Calculated properties

We ran SevenNet-l3i5 (machine-learned potential) on ordered FeTe₀.₅S₁.₅ (Pm) and found that its average volume per atom is 15.5 Å³ per atom.
We ran DFT-LDA on a neutral Se vacancy (next to 1 Hf and 2 Sn) in Sn₂HfSe₆ (C2/m) (27-atom supercell, referenced to the pure elements) (remark: doubtful: it includes the strain energy of another functional's geometry) and found that its ΔEf is 1.39 eV.
We ran DFT (PBE) on the (101̄0) NbTa₂C₃ surface (P3̄m1) (10.9 Å thick) and found that its density of states within about 0.2 eV of the Fermi energy is 0.401 states/eV per atom.
We ran DFT (PBEsol) on the (010) surface of HfZr2TiN2 (Amm2) (15.2 Å film) and found that its surface formation energy is 2.44 J/m^2.
When ordered Ga₀.₅Al₀.₅Sb₀.₇₅As₀.₂₅ (R3m) is calculated with PET-MAD-S 1.6 (machine-learned potential) (remark: doubtful: the cell and its end members may not have kept one structure), the enthalpy of mixing ΔH_mix from the R3m end members GaAlSb₂ and GaAlAs₂ is 15.64 meV/atom.
Experimentally, SnSb2Te4 (R-3m) has a formation enthalpy of -143.6 kJ/mol (powder, 298 K, EMF of concentration cells). When SnSb₂Te₄ (R3̄m) is calculated with r2SCAN meta-GGA (remark: doubtful: it includes the strain energy of another functional's geometry), the E_f is -0.17 eV/atom.
When P substituting for Sn (site 1 of 2) in ordered Sn₀.₂Ge₀.₈ (Cm) (1/6 substitution) is calculated with DFT (PBE), the substitutional energy is 0.12 eV.
When the (100) NbVO₄ surface (Imm2) (5.9 Å thick) is calculated with DFT (PBEsol), the work function Φ is 4.17 eV.
When the (101) Al₃Cu₂ surface (I4/mmm) (8.2 Å thick) is calculated with r2SCAN meta-GGA, the work function Φ is 4.40 eV.
We ran DFT (PBEsol) on a 2D form of Sc₂Ge₂S₅ and found that its a-axis lattice constant is 3.729 Å and its separation of the outermost nuclei along the surface normal is 12.03 Å.
We ran DFT (PBEsol) on the (112̄0) VInC₂ surface (R3m) (10.2 Å thick) and found that its EA is 3.91 eV.
Experimentally, HfN (Fm-3m) has a work function of 3.7 eV. We ran DFT (PBE) on the (001) surface of rock-salt HfN (Fm-3m) (6.7 Å film) and found that its work function Φ is 1.80 eV.
We ran r2SCAN meta-GGA on the (001) surface of MgCuAl2 (Cmcm) (7.0 Å film) and found that its density of states within about 0.2 eV of the Fermi energy is 0.371 states/eV per atom.
When the (100) surface of Ba2Sb (I4/mmm) (5.3 Å film) is calculated with DFT (PBE), the surface formation energy is 0.28 J/m^2.
When a slab model of the (010) surface of gallium(III) selenide (≈12 Å thick, Se → Te substitution at the outermost Se sites) is calculated with HSE06@PBE, the ionization energy is 5.64 eV.
We ran BLYP on Sb substituting for Ge in HfSn₂GeN₄ (Cm) (1/4 substitution) (remark: doubtful: it includes the strain energy of another functional's geometry) and found that its substitutional energy is 2.43 eV.
When Janus PtSSe is calculated with DFT-LDA, the average volume per atom is 17.8 Å³ per atom.
When the (001) ordered Hf₀.₅Ti₀.₅O₂ surface (P2/c) (5.1 Å thick) is calculated with DFT (PBE), the average distance from each atom to its closest neighbor is 1.925 Å, the film thickness (nucleus to nucleus) is 3.590 Å and the minimum atomic pair distance r_min is 1.811 Å.
We ran LDA (VWN) on the (101̄0) IrRu surface (P3̄m1) (9.4 Å thick) (remark: doubtful: it includes the strain energy of another functional's geometry) and found that its surface formation energy is 3.39 J/m^2.
When a 2D form of zirconium disulfide (P6₃/mmc) (1 monolayer) is calculated with PET-OMat-S (machine-learned potential) (remark: doubtful: it includes the strain energy of another functional's geometry), the E_f is -1.38 eV/atom.
When the (112̄0) silver cobalt oxide surface (R3̄m) (8.5 Å thick) is calculated with DFT (PBEsol), the EA is 4.50 eV.
When SrCaPbTiO6 (I-4) is calculated with RPBE (remark: doubtful: it includes the strain energy of another functional's geometry), the enthalpy of mixing ΔH_mix from the I4/m end members Sr₂PbTiO₆ and Ca₂PbTiO₆ is 0.406 meV/atom.
When Fe substituting for Ni in nickel aluminate spinel (1/4 substitution) is calculated with DFT (PBE) (remark: doubtful), the density of states within about 0.4 eV of the Fermi energy is 0.435 states/eV per atom and the degree of spin polarisation around EF is -99.99 %.
When a (110) slab of pretulite (scandium phosphate) (4.7 Å thick) is calculated with DFT (PBEsol), the EA is 3.64 eV.
We ran r2SCAN meta-GGA on W₂CO (P3m1) and found that its density of states within about 0.2 eV of the Fermi energy is 0.325 states/eV per atom and its mean Fermi velocity ⟨vF⟩ is 2.974 10⁵ m/s.
We ran DFT (PBE) on ordered Zr₀.₅Hf₀.₅Ge₀.₅Si₀.₅O₄ (Pmmm) and found that its electron band mass is 0.32 mₑ.
We ran PBEsol+D3(BJ) on a neutral N vacancy in rock-salt InN (Fm-3m) (32-atom cell, In-rich) (remark: doubtful: it includes the strain energy of another functional's geometry) and found that its ΔEf is 1.51 eV.
We ran DFT (PBEsol) on zinc metastannate (C2/m) and found that its minimum atomic pair distance r_min is 1.910 Å.
When a 2D form of W₂NbS₄Se₂ (Cm) (1 monolayer) is calculated with rev-vdW-DF2 (remark: doubtful), the work function Φ is 5.93 eV.
When VO2 (P42/mnm) is measured, the volume is 9.77 Å³/atom (diffraction). We ran DFT (PBE) on rutile VO2 (P42/mnm) and found that its average volume per atom is 9.9 Å³ per atom.
We ran r2SCAN meta-GGA on a neutral Ba vacancy in Ti₃SrBa₂O₉ (Pmm2) (30-atom supercell, referenced to the pure elements) (remark: doubtful: it includes the strain energy of another functional's geometry) and found that its ΔEf is 9.80 eV.
We ran DFT (PBE) on a neutral Pd vacancy (4-fold site) in SrPd2As2 (P4/nmm) (30-atom cell, from the pure elements) and found that its ΔEf is 1.10 eV.